HSE06+D3 run on titanite-type CaSi2O5 finished: formation energy = -3.1 eV per atom; vs measured: CaSi2O5 (P-1): formation enthalpy = -2483 kJ/mol (by high-temperature oxide melt calorimetry)